DFT results

Formula & Space group & Functional & Atomic volume [Å³ per atom] & lab value \\
\hline
Sc6Ir16Si7 & Fm-3m & r2SCAN & 14.9 & - \\
YMg2O2(PO4) & P-1 & r²SCAN+rVV10 & 11.0 & - \\
TaSnGaO$_{6}$ & P$\bar{1}$ & r²SCAN+rVV10 & 11.0 & - \\
CsCl-type AuMg & - & r2SCAN & 17.5 & volume 17.31 Å³/atom (diffraction) \\
Fe$_{3}$O$_{4}$ & R$\bar{3}$ & r²SCAN+U & 13.9 & Fe3O4 (Fd-3m): volume 10.50 Å³/atom (diffraction) \\
Cs2RbNbSe4 & Pnma & HSEsol & 37.7 & - \\
ZnGa2SiO6 & Pbcm & r2SCAN & 10.1 & - \\
Zn$_{3}$O$_{5}$C & Pbam & r²SCAN+rVV10 & 9.9 & - \\
Fe$_{4}$LuSi$_{2}$ & Pnnm & r2SCAN & 13.7 & - \\
GaPd$_{2}$Sc & Fm$\bar{3}$m & r2SCAN & 15.9 & volume 15.97 Å³/atom (diffraction) \\
In$_{2}$CuNiCo$_{2}$Zr$_{2}$ & P$\bar{4}$m2 & r2SCAN & 15.8 & - \\
PdCo$_{4}$ & I4/m & r²SCAN+rVV10 & 11.6 & - \\
Mn$_{3}$Cs$_{2}$S$_{4}$ & Ibam & r2SCAN & 26.5 & volume 26.86 Å³/atom (diffraction) \\
Au$_{2}$MgS$_{2}$ & P$\bar{1}$ & r²SCAN+rVV10 & 21.5 & - \\
AlVO4 & F-43m & HSE06 & 20.7 & - \\
Ge$_{3}$S$_{5}$ & Pcca & r²SCAN+rVV10 & 26.4 & - \\